Simulation summary

We ran HSE06+D3 on C6H11NO5 in P1 (at 4 GPa) and found that its distance from nitrogen to the furthest atom in its first coordination sphere is 1.051 Å and its volumetric change is -11.60 %. We ran DD-RSH-CAM on PbMoO4 in I4_1/a (at 16 GPa) and found that its calculated minimum vertical band gap is 3.455 eV. We ran r²SCAN+rVV10 on CoPd in Pnma and found that its electronic density of states near the Fermi level (within about 0.2 eV) is 0.614 states/eV per atom, its electron spin polarization in an energy window around EF is -63.89 % and its highest spin moment of any atom is 2.177 μ_B. Experimentally, CoPd (alloy, Fm-3m) has an ordered moment of 2 μB (for Co, neutron diffuse scattering). When AgPtB in P-3m1 (-3% uniaxial strain along [11-20]) is calculated with PET-OMAD-S (machine-learned potential), the strain energy per atom is 2.542 meV atom⁻¹ and the uniaxial stress (tension positive) is -2.486 GPa. We ran r²SCAN+D3(BJ) on SrO4 in P2/m (remark: doubtful: a missing or small moment may come from starting with too little spin, or none) and found that its electronic density of states near the Fermi level (within about 0.2 eV) is 1.134 states/eV per atom. We ran DFT (r2SCAN) on MgV3N in Pm-3m and found that its cell volume per atom is 13 Å3/atom. We ran PET-OMat-S (machine-learned potential) on NiAgCu2In2 in P3m1 and found that its incompressibility is 101 GPa. When TiNb4Mo in F-43m is calculated with DFT (PBEsol), the incompressibility is 176 GPa. When Cd2LuSbO6 in C2/m is calculated with AM05, the calculated band gap is 1.5 eV. When CrMnO2F2 in Cmmm is calculated with rVV10, the calculated band gap is 0.0 eV. When Tl2YBiS4 in P2/m is calculated with DFT (r2SCAN), the shear sound speed (polycrystalline) is 2.006 km s⁻¹ and the θD^el is 222.1 K. We ran DFT (r2SCAN) on LiIrS2 in P-3m1 (remark: doubtful) and found that its CBM effective mass is 0.58 m0. When MnCo2InN in P4/mmm (+0.8% uniaxial strain along [001]) is calculated with DFT (r2SCAN) (remark: doubtful), the strain energy per atom is 0.747 meV atom⁻¹ and the uniaxial stress (tension positive) is 2.537 GPa. We ran DFT (PBEsol) on Y4Ru4Ga in C2/m and found that its electronic density of states near the Fermi level (within about 0.2 eV) is 0.876 states/eV per atom, its arithmetic mean of the Voigt and Reuss shear moduli is 35.60 GPa, its VRH Young's modulus is 95.28 GPa, its Poisson's ratio (Hill) is 0.338, its polycrystalline longitudinal sound velocity is 4.429 km s⁻¹ and its shear sound speed (polycrystalline) is 2.190 km s⁻¹. We ran EV93 on InSe in C2/m (-1% uniaxial strain along [100]) and found that its calculated minimum vertical band gap is 1.724 eV. Experimentally, unstrained InSe (hexagonal layered) has a smallest direct gap of 1.4 eV. When Pd8Sn3 in C2/m (+4.5% uniaxial strain along [100], other dimensions held) is calculated with hybrid DFT (HSE06), the strain energy per atom is 19.22 meV atom⁻¹ and the uniaxial stress (tension positive) is 7.804 GPa.